Computed values

Formula, Space group, System, Method, Average volume per atom [Å³/atom], measured
ordered K0.5Li0.5TaO3, "Fm-3m, #225", -, SevenNet-l3i5 (machine-learned potential), 13, -
TiSi3O8, "P-4, #81", -, AM05, 18, -
MgZn3Te3Se, Amm2, -, LDA, 27, -
HfRu2In, "P4/mmm, #123", -, r2SCAN, 16, -
MgTe, P42/mnm, at 1.5 GPa, r2SCAN, 34, MgTe (P63mc) at ambient pressure: volume = 32.42 Å³/atom (diffraction)
TaNi2Si2, I4/mmm, at 10 GPa, r2SCAN-L, 12, -
zinc-blende BP, -, +2% [110] uniaxial strain, PET-MAD-S 1.6 (machine-learned potential), 12, unstrained BP (F-43m): volume = 11.77 Å³/atom (diffraction)
Cs2AgBiCl6 double perovskite, -, -, MACE-MPA-0 (machine-learned potential), 33, "volume = 31.43 Å³/atom (293 K, diffraction)"
TaPt, "P4/nmm, #129", -3% (100) biaxial strain, PET-OMat-S (machine-learned potential), 17, -
CuHg2GaTe2S2, C2, -, PBEsol, 26, -
ordered Hf0.75Ti0.25N, "Pmmm, #47", -, r2SCAN, 11, -
NaKAuAs, Ama2, -, r2SCAN, 26, -
GdScO3, Pnma, -, rigid-ion Morse (force field), 13, volume = 12.47 Å³/atom (diffraction)
BaPt2P4, "Immm, #71", -, r2SCAN+SOC, 20, -
AuAlSe2, "I-42d, #122", -, PET-OMAD-S (machine-learned potential), 24, -
Ca2RhNiGe2, "P-4m2, #115", -, HISS, 20, -
In3Al2SbTe6, "C2/m, #12", -, PBEsol, 29, -
ordered In0.5Al0.5N, "Cm, #8", -, PBEsol, 13, -
Cr3Si, Pm-3n, -1.2% biaxial strain in the (110) plane, PBEsol, 11, unstrained Cr3Si (Pm-3n): volume = 11.81 Å³/atom (diffraction)
NiPtPd8Bi2, "C2/m, #12", P = 4.5 GPa, r2SCAN+SOC, 16, -
ordered Mg0.5Zn0.5SiSb1.5P0.5, "P1, #1", +0.8% [001] uniaxial strain, PET-MAD-S 1.6+D3(BJ) (machine-learned potential), 26, -
ordered In0.75Al0.25P, "Pmm2, #25", -, PBEsol, 24, -
SnSi4Ge2C, "Cm, #8", -4.5% (001) biaxial strain, PET-OMat-S (machine-learned potential), 19, -
chalcopyrite AgGaSe2, I-42d, -, MS-PBEl, 25, volume = 24.42 Å³/atom (diffraction)